Computed values

Ga5N3P2 (R3m, #160), neutral Ga vacancy (site 2 of 5), 30 atoms/cell / r2SCAN / mean outward displacement of first-shell atoms from the defect site: 0.363 Å / greatest distance moved by any host atom: 0.421 Å
Sc3Ru2Co (P4/mmm, #123), (101) facet, thickness t = 11.9 Å / r2SCAN+rVV10 / density of electronic states g(E) within roughly 0.2 eV on either side of the Fermi level: 0.853 states/eV per atom
BaYNO (Pca21, #29) / r2SCAN+rVV10 / average volume per atom: 20.7 A^3/atom
scheelite-type UGeO4 / r2SCAN / average volume per atom: 12.1 A^3/atom [measured: volume 12.09 Å³/atom (diffraction)]
Ni6AuIn4Bi (P-6m2, #187) / BEEF-vdW / density of electronic states g(E) within roughly 0.4 eV on either side of the Fermi level: 0.618 states/eV per atom
GeSb2Te4 (Pbam, #55) / rev-vdW-DF2 / E_form: -0.02 eV/atom [measured: GeSb2Te4 (phase not stated): formation enthalpy -92 kJ/mol]
tetragonal BaTiO3 (P4mm), Y substituting for Ba, 1 in 8 / mBEEF / calculated largest gap near EF: 2.548 eV / calculated electronic gap between occupied and empty levels: 0.000 eV [measured: undoped BaTiO3 (tetragonal, P4mm): band gap 3.3 eV]
TiMo2AlC2 (P63/mmc, #194) / r2SCAN / E_form: -0.56 eV/atom
YRhPdIn (F-43m, #216), (110) facet, thickness t = 7.0 Å / r2SCAN / density of electronic states g(E) within roughly 0.2 eV on either side of the Fermi level: 0.644 states/eV per atom
TiV3S8 (Immm) / MACE-MPA-0 (machine-learned potential) / E_form: -0.83 eV/atom
ordered MgS0.5Te0.5 (R3m, #160), neutral Te vacancy, 64 atoms/cell / r2SCAN / mean outward displacement of first-shell atoms from the defect site: -0.319 Å / greatest distance moved by any host atom: 0.569 Å
LaZnSi (I41md), neutral H interstitial, 30-atom cell, from the pure elements / r2SCAN / defect formation enthalpy ΔHf: -0.79 eV
Sr2ZnGeN (P21/m), (010) surface, 3.8 Å film / PBEsol / IP: 2.41 eV
PdPtNi2Si4 (Pm, #6) / SevenNet-0 (machine-learned potential) / G_VRH: 36.57 GPa / E_Hill: 102.0 GPa / frequency of the highest optical mode at Γ in the computed cell: 347.1 cm⁻¹ / mixing energy relative to PtNiSi2 and PdNiSi2 in the P21/m structure: 1.719 meV atom⁻¹ / VRH Poisson's ratio: 0.394 / longitudinal wave velocity of the polycrystalline aggregate: 5.116 km/s
YInO3 (P63cm, #185), Gd atom occupying an Y lattice site (site 2 of 2), substitution level 1/6 / TASK / net spin magnetic moment per cell: 7 Bohr magnetons / maximum local spin moment: 6.745 Bohr magnetons
Sr2Cu4GeAs3 (P-4m2), neutral As interstitial, 30-atom cell, from the pure elements / MS-B86bl (remark: doubtful: it includes the strain energy of another functional's geometry) / defect formation enthalpy ΔHf: 3.01 eV
Zr2AuGe2 (P4/mbm, #127), (100) facet, thickness t = 3.4 Å / LDA / density of electronic states g(E) within roughly 0.2 eV on either side of the Fermi level: 0.843 states/eV per atom
Ba2AgSbO6 (I4/m, #87), (100) facet, thickness t = 11.2 Å / PBEsol / IP: 5.57 eV
GaPO2S2 (P1, #1), I atom occupying a S lattice site (site 1 of 2), substitution level 1/12 / HSE06 / lattice parameter a: 5.142 Å / lattice parameter b: 5.420 Å / unit cell dimension c: 5.693 Å / average bond length at the dopant site (2 nearest neighbors): 2.663 Å / relative change in volume per atom: 5.627 %
ZrSn3Se8 (P2/m, #10), Bi atom occupying a Se lattice site (site 1 of 3), substitution level 1/16 / rVV10 / density of electronic states g(E) within roughly 0.4 eV on either side of the Fermi level: 0.350 states/eV per atom
TiMo3S6Se2 (Pmm2, #25), neutral Se vacancy, 48 atoms/cell / OFR2 / density of electronic states g(E) within roughly 0.4 eV on either side of the Fermi level: 0.376 states/eV per atom
Rb2AgFeF6 (Fm-3m, #225), Mg atom occupying an Ag lattice site, substitution level 1/4 / r2SCAN (remark: not the ground state) / maximum local spin moment: 4.220 Bohr magnetons
Fr4HfTe4 (I-42m, #121), (110) facet, thickness t = 16.4 Å / MS0 / IP: 4.01 eV
Mg6Sn5Bi (Immm), (001) surface, 14.5 Å film / r2SCAN (remark: doubtful: the cells may differ in a second way, such as a distortion that only some of them made, so their differences needn't come from the stated change) / E_vac − EF: 3.77 eV
Ge2SnCl7F (Cm, #8) / r2SCAN+rVV10 / average volume per atom: 25.2 A^3/atom
Hg2ZnCd3S2Se4 (P1, #1) / PBEsol (remark: doubtful: it relaxed to a cell whose proportions differ from the given one's by over 8%) / calculated bandgap: 0.16 eV
MgMnP (P4/nmm), (100) surface, 7.4 Å film / HSEsol / calculated bandgap: 0.00 eV
Rb4MoS4 (P-43m, #215), neutral interstitial F atom, 36-site supercell, all Δμ = 0 relative to the elemental phases / PBEsol / defect formation enthalpy ΔHf: -4.41 eV
Zr2Pd2AlSb (I-42d, #122), (110) facet, thickness t = 11.0 Å / HISS+SOC / electron affinity χ: 3.84 eV
LaAgMo2O8 (I-4, #82) / HSE06 / calculated largest gap near EF: 4.008 eV / calculated electronic gap between occupied and empty levels: 4.008 eV
FeSeO3F (P21/c, #14), S atom occupying an O lattice site (site 1 of 3), substitution level 1/24 / r2SCAN (remark: not the ground state) / lattice parameter a: 5.012 Å / lattice parameter b: 5.231 Å / unit cell dimension c: 12.52 Å / average bond length at the dopant site (2 nearest neighbors): 2.222 Å / relative change in volume per atom: 2.272 %
CdO, (110)-oriented slab, approximately 11 Å thick, with Zn on the outermost Cd sites / PBEsol / IP: 5.77 eV